Calculated properties

ZrTiNbN3 (Imm2), -2.25% uniaxial strain along [100], other dimensions held / PET-OMAD-S (machine-learned potential) / strain energy 7.191 meV atom⁻¹ / axial stress under uniaxial loading (tensile positive) -10.05 GPa
Ca2TiRuO6 (I4/m) / PBE+rVV10L / electronic DOS in a window of about ±0.2 eV centered on the Fermi energy 0.248 states/eV per atom / degree of spin polarisation around E_F -93.47 % / maximum local spin moment 1.384 μB
Ta2WMoP4 (Pmm2) / SCAN / electronic DOS in a window of about ±0.2 eV centered on the Fermi energy 0.428 states/eV per atom
CsCl-type ScAl / rev-vdW-DF2 / mean atomic volume 19.1 Å3/atom
hexagonal ZnS, (10-10) in-plane biaxial strain of +2%, no out-of-plane cell relaxation / PBE / calculated direct band gap 1.837 eV [lab value: unstrained ZnS (2H, P63mc): band gap = 3.91 eV (2 K, gap at Gamma)]
Mo (Im-3m), at a pressure of 12 GPa / r2SCAN / mean atomic volume 15.1 Å3/atom [lab value: Mo (Im-3m) at ambient pressure: volume = 15.58 Å³/atom (diffraction)]
HfGeTiSiO8 (I-4m2), at a pressure of 5 GPa / PBEsol / calculated VBM–CBM gap 1.32 eV
MnS (R-3m) / PBEsol / calculated VBM–CBM gap 0.35 eV